At the PBEsol level, CaV₂O₆ [P4/mmm] shows an energy of formation of -2.53 eV per atom. Measurements on CaV2O6 (C2/m) find a formation enthalpy of -2335.5 kJ/mol (298 K).
At the PET-OMAD-S (machine-learned potential) level, La₂PdAs₂ [P6₃/mmc] (ε_biax = +3% in the (0001) plane) shows an energy relative to the unstrained cell of 16.91 meV/atom and a mean in-plane stress, positive in tension of 3.861 GPa.
According to r2SCAN+D3(BJ), Pt₂PdSe₆ [P3̄1m] (P3̄1m ordering, 67% unlike pairs) has a density of states within about 0.4 eV of the Fermi level of 0.267 states/eV per atom.
At the r2SCAN level, Sn₇Ge₅Pb₂ [Cm] shows a mean distance from the Pb site to its 4 nearest neighbours of 2.799 Å.
According to MGGAC, SnGe₇C₂ [I4̄m2] (uniaxial [100] strain of +1.5%) (remark: doubtful) has a density of states within about 0.2 eV of the Fermi level of 0.157 states/eV per atom.
According to HSE06, BaMg₂LaFe [P4/mmm] has a calculated band gap of 0.00 eV.
According to PBEsol, Ru₂RhNi₂Ga₅ [R3̄m] (uniaxial [0001] strain of -1%) has a density of states within about 0.2 eV of the Fermi level of 0.418 states/eV per atom, an energy relative to the unstrained cell of 1.074 meV/atom and a uniaxial stress, positive in tension of -2.520 GPa.
At the PBEsol+DMFT level, WCo4Pt [F-43m] shows a largest lasting moment of a d shell in the paramagnet of 0.445 μB, a largest instantaneous moment of a d shell of 1.503 μB and a mass enhancement of the quasiparticles of 1.620.
According to CAM-B3LYP, Sn₂Cd₂S₃Se [Pmm2] (at the lattice parameters of Pb₂Cd₂S₃Se) has a calculated band gap of 3.66 eV.
According to RPA@r2SCAN, B₂PSb [Pmc2₁] has an energy of formation of -0.03 eV per atom.
According to PET-OMat-S (machine-learned potential), cubic perovskite LaScO3 [Pm-3m] has a volume of 13.5 Å³ per atom. As measured, LaScO3 (Pnma) has a volume of 13.31 Å³/atom (diffraction).
At the AM05 level, LiBrF₆ [R3̄m] shows an energy of formation of -1.43 eV per atom.
According to r2SCAN-L, Ba5V5O14 [P-3m1] has a net moment of 0.29 μB per atom.
At the AM05 level, Nb₆MoRu [Pmmm] shows a density of states within about 0.2 eV of the Fermi level of 0.683 states/eV per atom.
At the rev-vdW-DF2 level, SnGeSTe [Pm] shows a calculated smallest direct gap of 0.618 eV.
According to MACE-MPA-0 (machine-learned potential), Sr2CdZnO2S2 [P3m1] has an elastic constant C44 of 24.77 GPa, a Poisson's ratio (Hill average) of 0.301, a longitudinal speed of sound in a polycrystal of 4.514 km/s, a transverse speed of sound in a polycrystal of 2.409 km/s and an elastic Debye temperature of 291.4 K.
According to r2SCAN, IrPdGe [P4/nmm] has a density of states within about 0.2 eV of the Fermi level of 0.624 states/eV per atom.
At the LDA level, C₁₄H₄S₁₂ [P1̄] (ε_biax = -1% in the (001) plane) shows a mean electron mass of 2.52 electron masses.
According to HSE06, Cu₄In₄Se₇S [Imm2] (uniaxial [010] strain of -2.4%) has a calculated smallest direct gap of 0.733 eV.
According to HSE06+D3(BJ), NbMoWReSe₈ [Pmm2] (+1.5% (010) biaxial strain, out-of-plane dimension fixed) has a density of states within about 0.4 eV of the Fermi level of 0.260 states/eV per atom, an energy relative to the unstrained cell of 5.428 meV/atom and a mean in-plane stress, positive in tension of 3.088 GPa.
At the OFR2 level, SrCa3Rh2Ag2N2 [Fmmm] (remark: doubtful: it includes the strain energy of another functional's geometry) shows an energy of formation of -0.57 eV per atom.
According to sX-LDA, Zn₄Cd₆SeSTe₈ [P1] (ε_biax = -0.5% in the (001) plane) has a calculated smallest direct gap of 1.322 eV.
At the PBEsol level, PdGa [Pnma] shows a density of 9.795 g/cm³, a mean distance to the nearest neighbour of 2.551 Å, a lattice constant a of 5.374 Å, a lattice constant b of 4.223 Å, a lattice constant c of 5.264 Å and a mean distance from the Ga site to its 6 nearest neighbours of 2.610 Å.
According to LDA, Ta₄SnC₂Te [P6̄m2] has a density of states within about 0.2 eV of the Fermi level of 0.441 states/eV per atom.
According to PBEsol, Mg2PbZnTe4 [Pm] (+1% uniaxial strain along [100]) has a median energy of the optical transitions of 3.728 eV, an energy relative to the unstrained cell of 0.305 meV/atom and a uniaxial stress, positive in tension of 0.315 GPa.
According to GAM, PdIn [Pm3̄m] has a volume of 18.5 Å³ per atom.
According to PBEsol, MnPdSb4 [P2/m] (spins up-up-down-down) has a density of states within about 0.4 eV of the Fermi level of 0.480 states/eV per atom and a largest spin moment on one atom of 1.579 μB.
According to MS2, CoVO₄ [Cmmm] (+2% (100) biaxial strain, out-of-plane dimension fixed) has a density of states within about 0.2 eV of the Fermi level of 0.265 states/eV per atom.
At the r2SCAN level, BiAsO₄ [I4₁/a] shows a calculated smallest direct gap of 3.626 eV.
According to EV93, wurtzite CdSe [P63mc] (+4.5% shear strain between [0001] and [11-20]) has a mean electron mass of 0.12 electron masses. Experimentally, unstrained CdSe (wurtzite, P63mc) has an electron mass of 0.13 m_e (300 K).
At the PBEsol level, Cs₂KHSe₂O₈ [C2/m] shows a volume of 18.2 Å³ per atom.
According to LC-ωPBE, SrAuS2 [C2/m] has a calculated band gap of 6.12 eV.